Calculated properties

Task: estimate the HSE06 result for ω-titanium (uniaxial [1-100] strain of +1.2%).
Answer: V/N 17.0 Å³ per atom
As measured, unstrained Ti (P63/mmc) has a volume of 17.66 Å³/atom (diffraction).

Task: estimate the optB88-vdW result for Ta<sub>3</sub>NbMo<sub>2</sub> in P4/mmm.
Answer: DOS near E<sub>F</sub> (about ±0.2 eV) 0.972 states/eV per atom

Q: What does PBEsol give for Mg<sub>2</sub>SeTe in R-3m (pressurized to 1 GPa) (remark: doubtful)?
A: The Tr(κ<sub>L</sub>)/3 at 300 K is 3.457 W m-1 K-1, the κ<sub>lat</sub> ⊥ c at 300 K is 3.358 W m-1 K-1, the lattice thermal conductivity κ<sub>L</sub> along c at 300 K is 3.654 W m-1 K-1 and the average lattice thermal conductivity of the isotopically pure crystal at 300 K is 3.513 W m-1 K-1.

Task: estimate the LDA result for Ca<sub>2</sub>Ir<sub>2</sub>AlSi in P4mm.
Answer: V/N 19.6 Å³ per atom

Task: estimate the HSE06+D3 result for HfSnS<sub>4</sub> in P3m1.
Answer: V/N 23.2 Å³ per atom

Task: estimate the rVV10 result for BaBi<sub>2</sub>S<sub>4</sub> in R-3m.
Answer: theoretical direct gap E<sub>g</sub>,dir 0.767 eV

Task: estimate the r²SCAN result for AlBAs<sub>2</sub> in P-4m2 (-0.75% equibiaxial strain in (001)).
Answer: lowest optical phonon frequency at Γ (imaginary shown as negative) 83.52 cm-1

Q: What does HSE06 give for SnSiS<sub>4</sub> in I-4 (at the lattice parameters of GeSiS<sub>4</sub>)?
A: The theoretical direct gap E<sub>g</sub>,dir is 3.330 eV.

Task: estimate the PBEsol result for Ge<sub>2</sub>STe in Cm (+1% equibiaxial strain in (001)) (remark: doubtful).
Answer: d<sub>max</sub> from Te to its first coordination shell 3.153 Å

Q: What does GW (G0W0 from r2SCAN) give for CdH<sub>4</sub>O<sub>2</sub>Br<sub>2</sub> in C2/m (at the lattice parameters of MgH<sub>4</sub>O<sub>2</sub>Br<sub>2</sub>)?
A: The theoretical direct gap E<sub>g</sub>,dir is 6.043 eV.

Q: What does r2SCANh give for GdGa3O6 in R3?
A: The V/N is 10.6 Å³ per atom.

Task: estimate the HSE06 result for Al<sub>6</sub>N<sub>5</sub>P in P31m.
Answer: electron band mass 0.30 m₀